Computed values

Be13Ho (Fm-3c, #226)
functional: DFT-r2SCAN
volume: 9 Å³ per atom

Ta4InSiC2 (P-6m2)
functional: DFT-r2SCAN
volume: 15 Å³ per atom

BiMg2Cs2P (P4mm, #99)
functional: r2SCAN+rVV10
volume: 33 Å³ per atom

Cs5PS4Cl2 (Amm2, #38)
functional: r2SCAN+rVV10
volume: 38 Å³ per atom

RuPu3Cs2O12 (P-1, #2)
functional: r2SCAN+U
volume: 18 Å³ per atom

ScHgRbF6 (P312, #149)
functional: DFT-r2SCAN
volume: 19 Å³ per atom

Y6CoTe2 (Amm2)
functional: r2SCAN+rVV10
volume: 27 Å³ per atom

CdSrTlBr5 (C2/c, #15)
functional: r2SCAN+rVV10
volume: 37 Å³ per atom

YbCrF6 (R-3)
functional: r2SCAN+U
volume: 15 Å³ per atom

La4CNCl2 (P2/m)
functional: DFT-r2SCAN
volume: 23 Å³ per atom

K2Pb(SeO3)2 (R-3m)
functional: DFT-r2SCAN
volume: 18 Å³ per atom

NbHf3Se8 (R-3m, #166)
functional: r2SCAN+rVV10
volume: 25 Å³ per atom

MnAgNaTe2 (P3m1, #156)
functional: r2SCAN+rVV10
volume: 27 Å³ per atom

Sc9C2Bi3 (P-3m1, #164)
functional: DFT-r2SCAN
volume: 20 Å³ per atom

PtC2N2H8Cl2 (P-1, #2)
functional: r2SCAN+rVV10
volume: 10 Å³ per atom
lab value: volume = 10.53 Å³/atom (294 K, diffraction)

PtRh3Mg4 (I4/mmm, #139)
functional: DFT-r2SCAN
volume: 15 Å³ per atom

K2PoBr6 (P21/c, #14)
functional: r2SCAN+rVV10
volume: 34 Å³ per atom

Cr5BaSe8 (C2/m, #12)
functional: DFT-r2SCAN
volume: 22 Å³ per atom

Zn4Ag (Immm, #71)
functional: DFT-r2SCAN
volume: 15 Å³ per atom

MnAgK2Br6 (P21/c, #14)
functional: r2SCAN+U+rVV10
volume: 29 Å³ per atom

Sc6C2AsSe3 (C2/m, #12)
functional: DFT-r2SCAN
volume: 18 Å³ per atom

C14H12Co3N2O12 (P-1, #2)
functional: r2SCAN+rVV10
volume: 9 Å³ per atom

Cu5Pt2Ge (Pbam, #55)
functional: DFT-r2SCAN
volume: 13 Å³ per atom

Ti2Ni2Al (P42/mnm)
functional: DFT-r2SCAN
volume: 14 Å³ per atom